Sr<sub>2</sub>CaIrO<sub>6</sub> (space group I4/m, tetragonal); r2SCAN; ρ<sub>calc</sub> 6.09 g/cm^3
Ho<sub>3</sub>Pt<sub>2</sub>Ga<sub>9</sub> (space group Immm, orthorhombic); r2SCAN; average volume per atom 18 A^3/atom
B2 VFe; r2SCAN; spontaneous magnetization 0.36 T; spin polarisation at the Fermi level 28 %; vs experimental value: saturation moment per atom 0.41 μB (saturation magnetisation)
InSn<sub>2</sub>Bi (space group R3m, rhombohedral); r²SCAN+rVV10; number of electrons in occupied 5s states per In atom 1.3; band center ε_5s − E<sub>F</sub> of occupied In states -5.22 eV; number of electrons in occupied 5p states per In atom 1.8; band center ε_5p − E<sub>F</sub> of occupied In states -3.76 eV; number of electrons in occupied 5s states per Sn atom 1.6; band center ε_5s − E<sub>F</sub> of occupied Sn states -6.82 eV
CaPu<sub>2</sub>Se<sub>4</sub> (space group I-42d, tetragonal); r2SCAN; electric field gradient (EFG) V<sub>zz</sub> at calcium nuclei 1.68 ×10²¹ V/m²; Ca quadrupolar asymmetry parameter η<sub>Q</sub> 0.00; magnitude of e²qQ/h at the Ca site 1.66 MHz; maximum calcium nuclear quadrupole resonance (NQR) frequency 0.356 MHz; electric field gradient (EFG) V<sub>zz</sub> at selenium nuclei -2.47 ×10²¹ V/m²; Se quadrupolar asymmetry parameter η<sub>Q</sub> 0.84
Mg5NiPd2In2 (space group P4/mbm); r2SCAN; ε<sub>2</sub>^inter(0.5 eV) 158; ε<sub>2</sub>^inter(0.75 eV) 79; ε<sub>2</sub>^inter(1 eV) 47; ε<sub>2</sub>^inter(1.25 eV) 27; ε<sub>2</sub>^inter(1.5 eV) 22; ε<sub>2</sub>^inter(2 eV) 16
Sc16O15 (space group R-3m); r2SCAN; density of states at the Fermi level 0.48 per eV per atom
copper indium sulfide (CuInS<sub>2</sub>) (space group Pnma, orthorhombic); r2SCAN; valence-band separation E<sub>v1</sub> − E<sub>v2</sub> 0.00 eV
Hf<sub>6</sub>Rh<sub>7</sub>Al<sub>16</sub> (space group Fm-3m, cubic); r2SCAN; electric field gradient (EFG) V<sub>zz</sub> at hafnium nuclei 20.1 ×10²¹ V/m²; Hf quadrupolar asymmetry parameter η<sub>Q</sub> 0.00; magnitude of e²qQ/h at the Hf site 1634 MHz; maximum hafnium nuclear quadrupole resonance (NQR) frequency 350 MHz
Sc<sub>5</sub>IrPt<sub>2</sub> (space group Pbam, orthorhombic); r2SCAN; lightness in the CIE L*a*b* color space 74; a* 2; CIELAB yellow-blue coordinate b* 8; C*<sub>ab</sub> 8
SrCa<sub>2</sub>MgPd (space group P4/mmm, tetragonal); r2SCAN; second-order elastic constant C<sub>11</sub> 57.6 GPa; second-order elastic constant C<sub>12</sub> 13.0 GPa; second-order elastic constant C<sub>13</sub> 16.7 GPa; second-order elastic constant C<sub>33</sub> 54.2 GPa; second-order elastic constant C<sub>44</sub> 13.5 GPa; second-order elastic constant C<sub>66</sub> 11.1 GPa
V<sub>12</sub>W<sub>3</sub>Mo (space group P4/mmm, tetragonal); r2SCAN; total spin mag. moment incl. SO coupling 4.20 μB per formula unit
MgMoF6 (space group P-31c); r²SCAN+U; band gap pressure coefficient -1.4 meV/GPa; theoretical V(dE_g/dV) 0.05 eV; theoretical derivative of the smallest direct gap with respect to ln V -0.12 eV; logarithmic volume derivative of the magnetic moment 0.01; hydrostatic bulk modulus 36.1 GPa
Ca2MgNi16 (space group R3m); r2SCAN; d<sub>NN</sub>(Ni–Ni) 2.35 Å; Mg–Ni nearest-neighbor distance 2.39 Å; Ca–Ni nearest-neighbor distance 2.89 Å
ScAu6In (space group C2/m); r2SCAN; mean Sc Bader volume 10.2 Å^3; mean Au Bader volume 19.9 Å^3; mean In Bader volume 15.7 Å^3
La₆AuTe₅ (space group No. 12); r²SCAN+rVV10; ρλ product along the least favorable axis 47.6 ×10⁻¹⁶ Ω m²
Nb10Mo (space group C2/m); r2SCAN; spectral width of the hyperbolic regime 0.00 eV; ⟨ε<sub>2</sub>^inter⟩ (800–2500 nm) 24
NdCo2B2 (space group I4/mmm); r2SCAN; electric field gradient (EFG) V<sub>zz</sub> at cobalt nuclei 1.63 ×10²¹ V/m²; Co quadrupolar asymmetry parameter η<sub>Q</sub> 0.00; magnitude of e²qQ/h at the Co site 16.5 MHz; maximum cobalt nuclear quadrupole resonance (NQR) frequency 3.54 MHz; electric field gradient (EFG) V<sub>zz</sub> at boron nuclei 0.94 ×10²¹ V/m²; B quadrupolar asymmetry parameter η<sub>Q</sub> 0.00
Y<sub>4</sub>RhTe<sub>2</sub>Se (space group P2/m, monoclinic); r²SCAN+rVV10; ε<sub>2</sub>^inter(0.5 eV) 37; ε<sub>2</sub>^inter(0.75 eV) 23; ε<sub>2</sub>^inter(1 eV) 9.1; ε<sub>2</sub>^inter(1.25 eV) 4.5; ε<sub>2</sub>^inter(1.5 eV) 3.6; ε<sub>2</sub>^inter(2 eV) 5.0
HfMoC<sub>2</sub> (space group R3m, rhombohedral); r2SCAN; Fermi-level density of states g(E<sub>F</sub>) in the presence of SOC 0.04 per eV per atom
SrZrN<sub>2</sub> (space group I-42d, tetragonal); HSE06; theoretical lowest direct bandgap 3.39 eV; theoretical SOC-corrected band gap 3.17 eV
KFe2Se3 (space group Cmcm); r2SCAN; number of electrons in occupied 3p states per K atom 6.0; centroid of the occupied K 3p PDOS (E<sub>VBM</sub> = 0) -13.92 eV; number of electrons in occupied 3d states per Fe atom 6.4; centroid of the occupied Fe 3d PDOS (E<sub>VBM</sub> = 0) -3.17 eV; number of electrons in occupied 4p states per Se atom 4.8; centroid of the occupied Se 4p PDOS (E<sub>VBM</sub> = 0) -2.62 eV
BaVN<sub>3</sub> (space group P2<sub>1</sub>/m, monoclinic); HSE06; theoretical lowest direct bandgap 0.50 eV; theoretical SOC-corrected band gap 0.38 eV; theoretical smallest direct gap including spin–orbit coupling (SOC) 0.50 eV
BaSrZrSnO<sub>6</sub> (space group F-43m, cubic); HSE06; theoretical lowest direct bandgap 6.02 eV; theoretical SOC-corrected band gap 6.01 eV; theoretical smallest direct gap including spin–orbit coupling (SOC) 6.01 eV